How well do first-principles methods describe C8H12O4 (P-1)?

Volume: calculated: r2SCAN+rVV10 7.82 Å³/atom; vdW-DF-cx 8.107 Å³/atom; HSE06+D3 7.995 Å³/atom; r2SCAN+D3(BJ) 7.911 Å³/atom; rVV10 7.919 Å³/atom; r2SCAN+D3(BJ)-ATM 7.998 Å³/atom; HSE06+D3(BJ) 8.15 Å³/atom; PBEsol+D3(BJ) 7.565 Å³/atom; vdW-DF3-opt2 7.866 Å³/atom; PET-OMat-S+D3(BJ) (machine-learned potential) 7.945 Å³/atom; PET-OMAD-S+D3(BJ) (machine-learned potential) 7.728 Å³/atom; BEEF-vdW 8.941 Å³/atom | measured: 8.54 Å³/atom (298 K, diffraction)